According to PBE, InAlO3 (#167) has a lowest optical phonon at the zone centre (negative if imaginary) of -138.6 cm⁻¹.

At the PET-OMat-S (machine-learned potential) level, W2MoO9 (Cmmm) shows a lowest optical phonon at the zone centre (negative if imaginary) of -326.1 cm⁻¹.

According to MEAM (force field), B1 TiC ((001) biaxial strain, ε = -0.75%) has a lowest optical phonon at the zone centre (negative if imaginary) of 674.0 cm⁻¹.

According to SevenNet-l3i5 (machine-learned potential), LuY (R-3m) has a lowest optical phonon at the zone centre (negative if imaginary) of 57.75 cm⁻¹.

At the PET-OMAD-S (machine-learned potential) level, LiAg7 (#225) shows a lowest optical phonon at the zone centre (negative if imaginary) of 71.41 cm⁻¹.

At the PBE level, InScN2 (#123) shows a lowest optical phonon at the zone centre (negative if imaginary) of 145.9 cm⁻¹.

At the PBE level, AuCu3-type ScGa3 (using the ScAl3 cell parameters) shows a lowest optical phonon at the zone centre (negative if imaginary) of 127.2 cm⁻¹.

At the SevenNet-0+D3(BJ) (machine-learned potential) level, SnSiO4 (#3) shows a lowest optical phonon at the zone centre (negative if imaginary) of 40.85 cm⁻¹.

According to SevenNet-l3i5 (machine-learned potential), YGa4AlN6 (#8) has a lowest optical phonon at the zone centre (negative if imaginary) of 131.0 cm⁻¹.

At the SevenNet-0+D3(BJ) (machine-learned potential) level, Al2GeSiO7 (#8) shows a lowest optical phonon at the zone centre (negative if imaginary) of -37.60 cm⁻¹.

According to LDA, BP (#194) has a lowest optical phonon at the zone centre (negative if imaginary) of 41.88 cm⁻¹.

According to PBEsol, SnWO5 (#107) has a lowest optical phonon at the zone centre (negative if imaginary) of -156.6 cm⁻¹.

According to PET-OMat-S (machine-learned potential), Fe2Co4GePb (#123) has a lowest optical phonon at the zone centre (negative if imaginary) of 84.45 cm⁻¹.

According to PBEsol, hcp Re (P63/mmc) has a lowest optical phonon at the zone centre (negative if imaginary) of 85.66 cm⁻¹.

According to r2SCAN, SrInSn (#194) has a lowest optical phonon at the zone centre (negative if imaginary) of 33.41 cm⁻¹.

At the rigid-ion Morse (force field) level, ScAlO3 (Pm-3m) shows a lowest optical phonon at the zone centre (negative if imaginary) of -204.6 cm⁻¹.

According to SevenNet-0 (machine-learned potential), TiMoC (#156) has a lowest optical phonon at the zone centre (negative if imaginary) of 210.2 cm⁻¹.

At the SevenNet-l3i5+D3(BJ) (machine-learned potential) level, Au2CdGeSe4 (I-42m) shows a lowest optical phonon at the zone centre (negative if imaginary) of -37.19 cm⁻¹.

Measurements on PbZr0.5Ti0.5O3 (alloy, P4mm) find a refractive index of 2.54 (film, ellipsometry at 633 nm). Measurements on PbZr0.5Ti0.5O3 (perovskite, P4mm) find an electronic permittivity of 5.64 (film, spectroscopic ellipsometry). According to PBE, Pb2ZrTiO6 (Pmm2) has a lowest optical phonon at the zone centre (negative if imaginary) of 45.21 cm⁻¹, a mean electronic relative permittivity of 6.144 and a long-wavelength refractive index (mean over directions) of 2.479.

According to PBEsol, t-Te has a lowest optical phonon at the zone centre (negative if imaginary) of 80.28 cm⁻¹.

At the PET-OMat-S (machine-learned potential) level, Cd4Hg2SSe5 (#156) shows a lowest optical phonon at the zone centre (negative if imaginary) of 18.55 cm⁻¹.

At the vdW-DF-cx level, CdZnSe2 (#160) ((0001) biaxial strain, ε = +2%) shows a lowest optical phonon at the zone centre (negative if imaginary) of 42.61 cm⁻¹.

According to SevenNet-0 (machine-learned potential), InGa3As3Sb (Amm2) has a lowest optical phonon at the zone centre (negative if imaginary) of 49.00 cm⁻¹.

According to MACE-MPA-0 (machine-learned potential), HfSnSiGeO8 (I-4m2) has a lowest optical phonon at the zone centre (negative if imaginary) of 102.2 cm⁻¹.